## brucite MgO₂H₂ [P-3m1, No. 164]
revTPSS results
remark: without LO-TO splitting
top zone-centre optical mode: 3693 1/cm
measured: highest zone-centre phonon = 3698 cm⁻¹ (brucite, A2u O-H stretch, IR-active)

## huebnerite WMnO₄
DFT (PBEsol) results
remark: in its own antiferromagnetic order
net magnetization: 0.0 μB per atom

## scheelite YLiF₄
HSE06+D3 results
remark: the highest polar mode's
frequency of the q = 0 transverse optical mode: 458 1/cm

## Re₃B [Cmcm, No. 63]
rVV10 results
lattice constant a: 2.928 Å
cell parameter along the b axis: 9.460 Å
c-axis lattice parameter: 7.400 Å
measured: a = 2.89, b = 9.313, c = 7.258 Å (diffraction, on the paper's own axes)

## spinel CdCr2S4 [Fd-3m]
HSE06 hybrid DFT results
εs: 10
measured: static permittivity = 9.79 (spinel, 300 K)

## TaYbBa₂O₆ [Fm-3m, No. 225]
HSE06+D3 results
local spin moment on Yb: 0.98 Bohr magnetons

## GaCr₂C [P6₃/mmc, No. 194]
r2SCAN0 results
local spin moment on Cr: 2.51 Bohr magnetons

## Rb2CO3 [P21/c]
HSEsol results
calculated band gap: 5.2 eV

## In₃Ce [Pm-3m, No. 221]
BLYP results
mean atomic volume: 29 A^3/atom
measured: volume = 25.80 Å³/atom (diffraction)

## CoSc₂ [I4/mcm, No. 140]
HSE06+D3 results
mean atomic volume: 18 A^3/atom
measured: volume = 19.04 Å³/atom (diffraction)

## NaCl-type DyAs
revPBE+D3 results
lattice constant a: 5.717 Å
measured: a = 5.79 Å (NaCl type, 298 K)

## andradite (Fe₂Ca₃Si₃O₁₂)
DFT-LDA results
stiffness matrix element C33: 286 GPa
stiffness matrix element C44: 79.9 GPa
stiffness matrix element C66: 79.9 GPa
measured: C44 = 85 GPa (andradite, garnet, single crystal, 298 K, 96 mol% andradite)

## paramelaconite (Cu₄O₃)
revPBE results
mean atomic volume: 13 A^3/atom
measured: volume = 12.09 Å³/atom (diffraction)

## 3R-ZrCl₂ [R3m, No. 160]
vdW-DF2 results
lattice constant a: 3.499 Å
c-axis lattice parameter: 19.882 Å
measured: a = 3.382, c = 19.378 Å (3-layer polytype, single crystal, single-crystal X-ray diffraction)

## W₁₈O₄₉ [P2/m, No. 10]
HSE06+D3 results
mean atomic volume: 13 A^3/atom
measured: volume = 13.13 Å³/atom (diffraction)

## CsBi4Te6 [C2/m]
BEEF-vdW results
lattice constant a: 53.424 Å
cell parameter along the b axis: 4.500 Å
c-axis lattice parameter: 14.910 Å
∠(a, c): 100.75 deg
measured: a = 51.92, b = 4.402, c = 14.512 Å (single crystal, 293 K, single-crystal X-ray diffraction, on the paper's own axes)

## chalcopyrite-type SnZnSb₂, structure from r2SCAN with the rVV10 vdW correction
r2SCAN+rVV10 with independent particles and r2SCAN+rVV10's gap results
remark: at long wavelengths
optical index n: 4.21
linear birefringence: 0.0568

## GaMo4S8 [F-43m]
r2SCAN+D4 results
net magnetization: 0.1 μB per atom

## rock-salt LaS [Fm-3m]
HSEsol results
stiffness matrix element C33: 225 GPa
stiffness matrix element C44: 23.6 GPa
stiffness matrix element C66: 23.6 GPa

## EuSe2 [I4/mcm]
revPBE results
lattice constant a: 6.440 Å
c-axis lattice parameter: 7.838 Å
measured: a = 6.396, c = 7.859 Å (tetragonal, single crystal, 273 K, single-crystal X-ray diffraction)

## cubic W₂ZrO₈ [P2₁3, No. 198]
HSE06 hybrid DFT results
formation energy from the elements: -2.5 eV per atom

## cotunnite-type SrH₂
optB86b-vdW results
mean atomic volume: 15 A^3/atom
measured: volume = 14.93 Å³/atom (293 K, diffraction)

## B2 TlCl
r2SCAN+D4 results
calculated min. direct gap: 2.49 eV
measured: smallest direct gap = 3.42 eV

## GdRh2 [Fd-3m]
AM05 results
local spin moment on Gd: 6.96 Bohr magnetons

## Mg₃Sb₂ [P-3m1, No. 164]
DFT (PBE) results
lattice constant a: 4.596 Å
c-axis lattice parameter: 7.274 Å
measured: a = 4.56, c = 7.229 Å (trigonal A-type rare earth oxide structure, powder XRD)

## NaInTe2 [I4/mcm]
DFT (PBEsol) results
lattice constant a: 8.217 Å
c-axis lattice parameter: 7.129 Å
measured: a = 8.33, c = 7.27 Å

## Fe₂MgO₄ [Imma, No. 74]
r2SCAN0 results
net magnetization: 0.0 μB per atom
measured: Fe2MgO4 (spinel, Fd-3m): saturation moment per atom = 0.157 μB

## monazite NdPO₄
revPBE results
lattice constant a: 6.490 Å
cell parameter along the b axis: 7.112 Å
c-axis lattice parameter: 8.273 Å
∠(a, c): 125.41 deg
measured: b = 6.95 Å (diffraction, on the paper's own axes)

## spinel MoAg₂O₄
HSE06+D3 results
remark: D3 may have made this false
electronic dielectric constant: 4.25

## Ti₂Sm₂O₅S₂ [I4/mmm, No. 139]
DFT (PBE) results
remark: 4f levels left out
calculated band gap: 0.8 eV
measured: band gap = 2.0 eV

## Ti₃SiC₂ MAX phase
HSE06 hybrid DFT results
formation energy from the elements: -0.9 eV per atom

## L21 InTiNi₂
LAK results
remark: in its own antiferromagnetic order
net magnetization: 0.0 μB per atom